First-principles data

We ran r²SCAN on Ni3AlO6 (space group R3) (remark: the magnetic order is undecided) and found that its largest atom-resolved magnetic moment is 1.18 μ_B, its magnetic polarization J is 0.39 T, its magnitude of the spin polarization at the Fermi level is 100 % and its min(E_non-FM) − E_FM is 1 meV per magnetic atom.

We ran r²SCAN+rVV10 on Sr2P4O12·6H2O (space group P-1) and found that its enthalpy of formation is -1.93 eV per atom. In the lab, Sr(H2PO4)2(H2O) (phase not stated) shows a formation enthalpy of -819.4 kcal/mol (298 K).

When a GdHg3(30-31) slab (space group P6_3/mmc) is calculated with r²SCAN, the specific surface energy is 0.74 J/m^2.

When β-gallium oxyhydroxide is calculated with r²SCAN, the calculated density is 5.39 g/cm³, the E_compound − E_competing phases is 14 meV/atom and the cohesive energy is 4.39 eV per atom. Experiment gives GaO(OH) (phase not stated) a density of 5.23 g/cm³ (orthorhombic).

We ran r²SCAN on Hf2Co12P7 (space group P-6) and found that its largest atom-resolved magnetic moment is 1.24 μ_B, its magnetic polarization J is 0.35 T, its magnitude of the spin polarization at the Fermi level is 37 % and its min(E_non-FM) − E_FM is 55 meV per magnetic atom.

When holmium orthoferrite perovskite is calculated with r²SCAN (remark: 4f moments left out), the magnetisation μ₀M with spins free to rotate is 0.00 T and the net magnetic moment per magnetic atom with unconstrained spin directions is 0.00 μ_B.

When KMn2N2 (space group I4/mmm) is calculated with r²SCAN (remark: the magnetic order is undecided), the largest atom-resolved magnetic moment is 3.04 μ_B, the magnetic polarization J is 0.00 T, the magnitude of the spin polarization at the Fermi level is 0.00 % and the min(E_non-FM) − E_FM is -281 meV per magnetic atom.

When yttrium aluminum garnet (YAG) is calculated with HSE, the enthalpy of formation is -3.42 eV per atom. In experiments on Y3Al5O12 (Ia-3d), the formation enthalpy is -7177 kJ/mol (298 K, calorimetry).

When NiGeP (space group P2_1/c) is calculated with PBEsol+DMFT at 600 K with a fixed double counting, paramagnetic, the computed paramagnetic-phase band gap from dynamical mean-field theory is 0.0 eV, the ratio of the DMFT effective mass to the band mass is 1.09, the DMFT-calculated electronic heat capacity coefficient per f.u. is 1.0 mJ/(mol K²), the DMFT instantaneous local magnetic moment is 1.016 μ_B and the long-time μ_loc (DMFT) is 0.02 μ_B.

We ran r²SCAN on a Fe2Cd(111) slab (space group Fd-3m) and found that its specific surface energy is 1.50 J/m^2.

We ran HSE on Ba3AlSb3 (space group Cmce) and found that its computed E_gap is 1.00 eV.

We ran r²SCAN+rVV10 on MgZn2O3 (space group Imm2) and found that its magnetic moment per atom is 0.00 μB/atom.

We ran r²SCAN+rVV10 on Mg2SeS (space group P-4m2) and found that its enthalpy of formation is -1.54 eV per atom.

We ran r²SCAN on CaCu4In (space group F-43m) and found that its calculated density is 7.32 g/cm³, its E_compound − E_competing phases is 22 meV/atom, its cohesive energy is 3.53 eV per atom and its DOS at the Fermi level is 0.45 per eV per atom.

We ran HSE on rock-salt magnesium selenide and found that its computed E_gap is 2.65 eV. Measurements on MgSe (zinc blende, F-43m) find a band gap of 4.05 eV (300 K).

We ran r²SCAN on La3Cu3Bi4 (space group I-43d) and found that its enthalpy of formation is -0.77 eV per atom.